According to PET-OMat-S (machine-learned potential), HfTiSe2Te2 [P2/m] (remark: doubtful: it includes the strain energy of another functional's geometry) has an energy of formation of -0.9 eV per atom.
At the LDA level, the (100) surface plane of ordered Sn₀.₅Si₀.₅O₂ [#31] (film 8.9 angstroms in thickness) shows an electron affinity of 6.2 eV.
At the LDA level, a neutral Y-site vacancy (V_{Y}) in YHg [#221] (supercell of 32 atoms) shows a density of states within about 0.4 eV of the Fermi level of 0.914 states/eV per atom.
According to PBE, a substitutional S impurity at the N site (S_{N}) (next to 1 Al and 4 Sc) in ScAl₂N₃ [#164] (on 1 of 18 sublattice sites) (remark: doubtful: the moment doesn't fit the electron count, so bands are partly filled on this k-mesh) has a net spin moment of the cell of 0.750 μB and a largest spin moment on one atom of 0.052 μB.
At the PBE level, the (100) surface plane of h-TiAl₂ (film 7.9 angstroms in thickness) shows a density of states within about 0.2 eV of the Fermi level of 0.779 states/eV per atom.
According to PBEsol, the (112̄0) surface plane of Zr₂CN [#166] (film 6.5 angstroms in thickness) has a work function of 3.3 eV.
At the PBEsol level, Ta₄Nb₂N₃ [#8] shows a calculated band gap of 0.0 eV.
According to PBEsol, wurtzite beryllia has a lattice constant a of 2.695 Å, a lattice constant c of 4.376 Å, a density of 3.018 g/cm³, a mean distance to the nearest neighbour of 1.645 Å and a shortest distance between two atoms of 1.645 Å. Experiment gives it a = 2.698, c = 4.379 Å (wurtzite) and a density of 3000 kg/m³ (300 K).
According to SevenNet-0 (machine-learned potential), CaGe2 [P63mc] has an energy of formation of -0.5 eV per atom.
At the vdW-DF level, Ga2PSb [R3m] shows a density of states within about 0.2 eV of the Fermi level of 0.041 states/eV per atom.
According to PBE+D2, an isolated sheet of Mn₂PAsS₆ [#8] (1 monolayer) (remark: doubtful) has an electron affinity of 4.6 eV.
At the LDA level, an isolated sheet of Ge₃H (H → Br in the outermost H layer) (remark: doubtful: the gap is so narrow that the bands may be crossed or inverted) shows a calculated smallest direct gap of 0.138 eV.
At the WC level, a neutral Rh-site vacancy (V_{Rh}) in RhPt [#166] (supercell of 32 atoms) shows a density of states within about 0.4 eV of the Fermi level of 1.551 states/eV per atom.
At the PBEsol level, a substitutional Ta impurity at the Nb site (Ta_{Nb}) in NbW₂CN₂ [#8] (Ta doping level: 16.7%) (remark: doubtful) shows a density of states within about 0.4 eV of the Fermi level of 0.285 states/eV per atom.
At the PET-OMAD-S+D3(BJ) (machine-learned potential) level, WMoS2Te2 [Cm] shows an energy of formation of -0.6 eV per atom.
At the r2SCAN level, a substitutional Zr impurity at the vanadium site (Zr_{V}) in Ti₂TaVSi₄ [#25] (on 1 of 4 sublattice sites) shows a density of states within about 0.4 eV of the Fermi level of 0.515 states/eV per atom.
At the LDA+U level, the (112̄0) surface plane of ordered Mg₀.₅Zn₀.₅O [#156] (film 9.8 angstroms in thickness) (remark: doubtful: it includes the strain energy of another functional's geometry) shows a surface energy of 1.4 J/m².
According to PBE, the (010) surface of InGaAl2P4 [Cm] (7.9 Å film) has a mean distance to the nearest neighbour of 2.377 Å, a distance between the film's outermost nuclei of 6.646 Å and a shortest distance between two atoms of 2.336 Å.
According to PBE, a substitutional Zr impurity at the Nb site (Zr_{Nb}) in ordered LiTa₀.₅Nb₀.₅O₃ [#148] (on 1 of 4 sublattice sites) (remark: doubtful: the moment doesn't fit the electron count, so bands are partly filled on this k-mesh) has a net spin moment of the cell of 0.556 μB and a largest spin moment on one atom of 0.027 μB.
At the PBE level, VCr₂AlO₆ [#146] (remark: not the ground state) shows a net moment of 0.8 μB per atom.
According to rev-vdW-DF2, ordered Cd₀.₂₅Mg₀.₂₅Zn₀.₅Te [#6] (remark: doubtful: it includes the strain energy of another functional's geometry) has an energy of formation of -0.5 eV per atom.
According to r2SCAN+rVV10, the (110) surface plane of B2 RuTi (film 13.1 angstroms in thickness) has a work function of 4.6 eV.
At the PBE level, a (0001) slab of tantalum disilicide (ca. 9 Å thick) shows a work function of 4.2 eV.
According to PBEsol, the (001) surface plane of FeSi-type ruthenium monosilicide (film 9.5 angstroms in thickness) (remark: doubtful: it includes the strain energy of another functional's geometry) has a surface energy of 2.4 J/m².
At the PBE level, the (100) surface plane of D022 tantalum trialuminide [#139] (film 7.7 angstroms in thickness) shows a density of states within about 0.2 eV of the Fermi level of 0.522 states/eV per atom.
At the MACE-MPA-0+D3(BJ) (machine-learned potential) level, a neutral In antisite on the P site (In_{P}) in ordered In₀.₅Ga₀.₅P₀.₅Sb₀.₅ [#25] (pure-element reservoirs, 32-atom supercell) shows a defect formation energy of 1.4 eV.
At the PET-OMat-S+D3(BJ) (machine-learned potential) level, Zr₃Si₃N₈ [#5] shows a volume of 12 Å³ per atom.
According to r2SCAN, the (10-10) surface of Zr2InC MAX phase [P63/mmc] (5.8 Å film) has a work function of 4.2 eV.
At the r2SCAN level, Sc [Fm-3m] shows a lattice constant a of 4.647 Å, a density of 2.976 g/cm³, a mean distance to the nearest neighbour of 3.286 Å and a mean distance from Sc to its 12 nearest neighbours of 3.286 Å. As measured, it has a = 4.541 Å (diffraction). As measured, Sc (alpha, hcp, P63/mmc) has a density of 2.992 g/cm³ (298 K, pycnometer).
According to PBEsol, ordered Ba₀.₅Sr₀.₅O [#123] has a lattice constant a of 3.790 Å, a lattice constant c of 5.354 Å, a density of 5.547 g/cm³, a mean distance to the nearest neighbour of 2.677 Å and a shortest distance between two atoms of 2.677 Å.
At the r2SCAN+D3(BJ) level, neutral H at an interstitial site (Hᵢ) in ordered W₀.₅Mo₀.₅Se₂ [#164] (supercell of 36 atoms) shows a largest shift of a host atom of 0.050 Å.
At the r2SCAN level, InGa₂Al₃As₂P₄ [#8] shows a volume of 22 Å³ per atom.